Simulation summary

* Cs6OTe2 (space group P-3m1): GGA-PBEsol E_f -1.07 eV/atom
* orthorhombic ordered Ta₀.₅Nb₀.₅MoP₂ (space group No. 25): WC theoretical band-gap energy 0.00 eV
* rhombohedral AgNO₃ (lunar caustic) (space group No. 167): GGA-PBEsol theoretical band-gap energy 1.58 eV
* rhombohedral B7 N3 P2 Sb2 (space group No. 160): GGA-PBEsol (remark: doubtful: the cell is unstable against strain in DFT) single-crystal elastic constant C11 34.66 GPa, single-crystal elastic constant C12 244.2 GPa, single-crystal elastic constant C13 137.3 GPa, single-crystal elastic constant C33 379.4 GPa, single-crystal elastic constant C44 16.59 GPa
* orthorhombic ScVO₄ (scandium orthovanadate) (space group No. 63): HSEsol theoretical band-gap energy 4.53 eV [lab value: ScVO4 (I41/amd): optical gap 3.49 eV (77 K, lowest band of the luminescence excitation spectrum)]
* Ca2Rh3Ni (space group R-3m): vdW-DF-cx (remark: doubtful: it includes the strain energy of another functional's geometry) E_f -0.37 eV/atom
* tetragonal In1 Ni2 Si2 (space group No. 139): r²SCAN average DOS within approximately ±0.2 eV of the Fermi level 0.457 states/eV per atom, direction-averaged Drude plasma frequency 6.476 eV, basal-plane Drude plasma energy ħω_p 6.516 eV, c-axis Drude plasma frequency 6.395 eV, orientationally averaged ρλ figure of merit 8.702 10⁻¹⁶ Ω m², ρλ perpendicular to the c-axis 8.495 10⁻¹⁶ Ω m²
* tetragonal Al2 Ca1 Ga1 Si1 (space group No. 107): r²SCAN E_f -0.31 eV/atom